Simulation summary

InGaO3 [Cm, no. 8]
functional: PBE+D3
remark: doubtful
harmonic mean of the directional hole effective masses: 2.392 m0

HfVRe [Imma, no. 74], uniaxial strain ∥ [100]: -1%
functional: PBEsol
longest V–neighbour distance in the first coordination sphere: 2.584 angstrom
avg. transverse strain ε_T: 0.322 %

BAlN2 [P-6m2]
functional: GW (G0W0 from PBEsol)
computed energy band gap: 3.9 eV

Zn2SnGeO6 [R3], -1.6% biaxial strain in the (0001) plane
functional: MACE-MPA-0 (machine-learned potential)
V/N: 11 Å^3/atom

GeSiO4 [C2, no. 5], uniaxial strain ∥ [100]: -0.75%
functional: PBEsol
effective mass of electrons: 0.59 m0

Hf2GeSi3 [C2, no. 5]
functional: PBEsol
near-Fermi-level density of states (DOS, window half-width ≈ 0.2 eV): 0.306 states/eV per atom

Ta2NbCN2 [P3m1, no. 156]
functional: PBEsol
V/N: 11 Å^3/atom

sinoite (Si2N2O)
functional: PBE
remark: without LO-TO splitting
top zone-centre optical mode: 1041 cm⁻¹

B1 YS
functional: PET-OMat-S (machine-learned potential)
isotropic aggregate V_P: 5.210 km/s
transverse sound velocity v_t of the polycrystalline aggregate: 2.410 km/s
Debye characteristic temperature from elastic data: 292.5 K
experiment: longitudinal speed of sound 5.79 km/s (from the elastic constants, on a single crystal), transverse speed of sound 3181 m/s (NaCl type, polycrystal), Debye temperature 358 K (single crystal, calorimetric, low-temperature specific heat)

HfTeSe [P-3m1]
functional: optB88-vdW
V/N: 28 Å^3/atom

HfVS4, freestanding sheet, ΔL/L_0 = +1.6% along the in-plane direction orthogonal to a shortest lattice vector, other dimensions clamped
functional: PBE
near-Fermi-level density of states (DOS, window half-width ≈ 0.2 eV): 0.460 states/eV per atom
spin polarisation in the vicinity of the Fermi level: 95.59 %
largest on-site spin moment: 1.069 μB
E(ε) − E(0): 1.832 meV per atom
2D uniaxial stress σ (positive in tension): 1.133 N/m

C15 HfMo2
functional: LDA
V/N: 17 Å^3/atom
experiment: volume 17.90 Å³/atom (diffraction)

Hf6ZrN7 [C2/m, no. 12], under biaxial strain of +2.4% in the (001) plane
functional: PET-OMat-S (machine-learned potential)
V/N: 12 Å^3/atom

Zn2Cd4SeTe5 [Pmm2], +1.6% biaxial strain in the (010) plane
functional: r2SCAN
unit-cell edge length a: 4.543 angstrom
unit-cell edge length b: 4.416 angstrom
lattice constant c: 19.41 angstrom
theoretical density: 5.533 g/cm^3
average distance from each atom to its closest neighbor: 2.725 angstrom
shortest Cd nearest-neighbour distance: 2.694 angstrom

Rb2Cs2PBr [R-3m, no. 166], in the unit cell of Rb2Cs2PCl
functional: WC
remark: doubtful: the gap is so narrow that the bands may be crossed or inverted
computed energy band gap: 0.0 eV

MoTaS2Se2 [P-6m2, no. 187], in the unit cell of MoReS2Se2
functional: PBE
near-Fermi-level density of states (DOS, window half-width ≈ 0.2 eV): 0.679 states/eV per atom

ScB12 [Fm-3m, no. 225]
functional: PBE
near-Fermi-level density of states (DOS, window half-width ≈ 0.4 eV): 0.080 states/eV per atom

Cd3Zn2Se5 [R3m, no. 160]
functional: PBEsol
V/N: 26 Å^3/atom

cubic Ag2O [Pn-3m, no. 224]
functional: LDA
V/N: 17 Å^3/atom
experiment: volume 17.98 Å³/atom (diffraction)

AlB3N2P2 [R3m, no. 160], under an applied pressure of 6 GPa
functional: PBEsol
harmonic mean of the directional hole effective masses: 0.410 m0

Pb2ZrSnO6 [R3m, no. 160], uniaxial strain ∥ [0001]: -2.25%, transverse dimensions constant
functional: PBE
average distance from each atom to its closest neighbor: 2.134 angstrom
shortest Sn nearest-neighbour distance: 2.043 angstrom
longest Sn–neighbour distance in the first coordination sphere: 2.112 angstrom

columbite TiO2, uniaxial strain ∥ [001]: +1%
functional: LDA
longest O–neighbour distance in the first coordination sphere: 2.050 angstrom
avg. transverse strain ε_T: -0.320 %

Hg5SSe4 [R3m, no. 160], uniaxial strain ∥ [0001]: +2%
functional: PBEsol
V/N: 29 Å^3/atom

SnTiSSe3 [P3m1, no. 156], in the unit cell of SnGeSSe3
functional: rev-vdW-DF2
computed energy band gap: 0.0 eV